LiAlTe2 (I-42d): calculated and measured properties

Lattice constant c: calculated: r²SCAN 11.83 Å; HSE 11.82 Å; GGA-PBE 11.92 Å; GGA-PBEsol 11.75 Å | experiment: 11.691 Å; 11.64 Å (single crystal, single-crystal X-ray diffraction)
Lattice constant a: calculated: GGA-PBEsol 6.341 Å; HSE 6.368 Å; r²SCAN 6.389 Å; GGA-PBE 6.418 Å | experiment: 6.351 Å